Simulation summary

Crystal & Symmetry & System & Theory & Remark & Result & expt. \\
\hline
stolzite (WPbO$_{4}$) & - & +1% uniaxial strain along [001] & v2-sregTM & - & theoretical VBM–CBM gap 3.5 eV & unstrained WPbO4 (scheelite, I41/a): band gap 3.9 eV \\
Rb$_{2}$GeClBr$_{3}$ & Immm & on the lattice of Cs2GeClBr3 & DFT-HSE06 & - & theoretical min. direct gap 1.919 eV; median of the energy distribution of optical transitions 6.005 eV & - \\
Cd3Be5S4Se4 & P3m1 & - & MACE-MPA-0 (machine-learned potential) & - & B$_{0}$ 65 GPa & - \\
Cd$_{2}$BaK$_{2}$S$_{4}$ & C2/m & - & DFT-PBEsol & - & enthalpy of formation -1.2 eV atom⁻¹ & - \\
NiCuCl$_{3}$I & P1 & - & DFT-r2SCAN & not the ground state; doubtful: it includes the strain energy of another functional's geometry & enthalpy of formation -0.6 eV atom⁻¹ & - \\
SnSc$_{2}$MgO$_{6}$ & P$\bar{6}$m2 & - & MACE-MPA-0 (machine-learned potential) & - & enthalpy of formation -2.8 eV atom⁻¹ & - \\
Cu2CdSiTe4 & Aem2 & - & DFT (LDA) & - & density of states within about 0.4 eV of the Fermi energy 0.261 states/eV per atom & - \\
Mg2 Mn1 O6 W1 & P2_1/c, No. 14 & spins antiparallel between neighbouring (001) planes & DFT-PBEsol & - & total magnetic moment per atom 0.0 μB per atom & - \\
VMoZrN$_{3}$ & Imm2 & - & N12 & - & V/N 10 Å3/atom & - \\
Mn4Pt2CuAg & C222 & +2% biaxial strain in the (001) plane & PET-OMat-S (machine-learned potential) & - & V/N 15 Å3/atom & - \\
TiNaCs$_{2}$Cl$_{6}$ & Fm$\bar{3}$m & at 1.5 GPa & SOGGA11 & - & spin polarisation in the vicinity of the Fermi level 100 %; maximum site-projected spin moment 0.891 μ_B & - \\
coesite (SiO$_{2}$) & - & -2% biaxial strain in the (100) plane & DFT-PBEsol & - & lowest photon energy hν with α ≥ 10 μm⁻¹ 7.505 eV; optical reflectance for 589 nm light 6.304 %; real part of the complex refractive index at 589 nm 1.671; optical constant k at λ = 589 nm 0.000; real part of the complex refractive index at 193 nm 1.902; optical constant k at λ = 193 nm 0.002 & unstrained SiO2 (coesite, C2/c): refractive index 1.595 (at 589 nm, mean index, natural mineral) \\
YAuSi & P63/mmc & on the lattice of YCuSi & DFT-r2SCAN & - & density of states within about 0.2 eV of the Fermi energy 0.390 states/eV per atom; shear modulus (VRH average) 69.69 GPa; VRH Young's modulus 183.2 GPa; C11 320.4 GPa; C12 156.6 GPa; C13 124.4 GPa & - \\
IrNbCa$_{2}$O$_{6}$ & Fm$\bar{3}$m & - & DFT-r2SCAN & - & B$_{0}$ 201 GPa & - \\
Ru$_{2}$CdP & Cmcm & - & DFT-r2SCAN & - & V/N 15 Å3/atom & - \\
PdK$_{2}$S$_{2}$ & Immm & - & RS-DDH & - & theoretical VBM–CBM gap 2.5 eV & - \\
Zn$_{2}$IrSc$_{3}$ & P4/mmm & - & PET-OMat-S (machine-learned potential) & without LO-TO splitting & highest-frequency Γ mode without LO–TO splitting 273 1/cm & - \\
Co$_{2}$Mg$_{2}$Si$_{3}$ & C2/m & - & PET-OMat-S (machine-learned potential) & - & enthalpy of formation -0.4 eV atom⁻¹ & - \\
CuOF & C2/m & - & BEEF-vdW & doubtful: the run may have ended in a false, metastable or unconverged electronic or spin state & total magnetic moment per atom 0.0 μB per atom & - \\
ordered Cd$_{0.5}$Mg$_{0.5}$Se & Pmmn & - & r²SCAN+rVV10 & - & median of the energy distribution of optical transitions 4.755 eV & - \\
Mo$_{2}$TaBC & Pmc2$_{1}$ & - & DFT-r2SCAN & - & density of states within about 0.2 eV of the Fermi energy 0.488 states/eV per atom & - \\
Zr4TiC4 & I4/m & - & PET-OMat-S (machine-learned potential) & - & shear modulus (VRH average) 126.0 GPa; VRH Young's modulus 303.8 GPa; C11 334.6 GPa; C12 87.76 GPa; C13 79.21 GPa; C33 387.5 GPa & - \\
OsP$_{4}$ & C222$_{1}$ & - & DFT-PBEsol & - & CBM effective mass 0.33 m0 & - \\
ordered In$_{0.5}$Ga$_{0.25}$Al$_{0.25}$Sb$_{0.5}$As$_{0.5}$ & Cm & -0.8% uniaxial strain along [001] & DFT-r2SCAN & - & V/N 29 Å3/atom & - \\
orthorhombic SnSrO$_{3}$ & Pnma & +3.6% shear strain between [001] and [010] & RS-DDH & - & theoretical VBM–CBM gap 4.3 eV & unstrained SnSrO3 (Pnma): optical gap 4.1 eV (roughly, an indirect gap, at an unstated temperature) \\
Zr$_{3}$Si$_{5}$C$_{8}$ & P3m1 & - & DFT-HSE06 & - & theoretical min. direct gap 0.761 eV & - \\
Ti$_{6}$Si$_{2}$BC & C2/m & - & PBEsol+DMFT & - & largest screened d-shell local moment in the paramagnetic phase 0.124 μ_B; largest unscreened (instantaneous) d-shell local moment 1.601 μ_B; effective mass enhancement 1.145 & - \\
CdSiP$_{2}$ & I$\bar{4}$2d & -2.4% uniaxial strain along [110], other dimensions held & GW (G0W0@r²SCAN) & - & theoretical VBM–CBM gap 2.0 eV & unstrained CdSiP2 (I-42d): band gap 2.2 eV \\
Co$_{3}$Sc$_{4}$ & R$\bar{3}$m & on the lattice of Sc4Ir3 & DFT-r2SCAN & - & C33 74.42 GPa; C44 47.42 GPa; Poisson's ratio (Hill) 0.293; speed of sound (longitudinal, polycrystalline) 4.711 km/s; v$_{t}$ (polycrystal) 2.550 km/s; Debye temperature (elastic) 319.8 K & - \\
Ti4Si3O & Cmmm & - & DFT-r2SCAN & - & theoretical VBM–CBM gap 0.0 eV & - \\
ordered Hf$_{0.5}$Zr$_{0.5}$C & P$\bar{3}$m1 & - & DFT-r2SCAN & - & V/N 13 Å3/atom & - \\
Ni$_{2}$MnRhSe$_{8}$ & C2/m & - & rVV10 & not the ground state & total magnetic moment per atom 0.2 μB per atom & - \\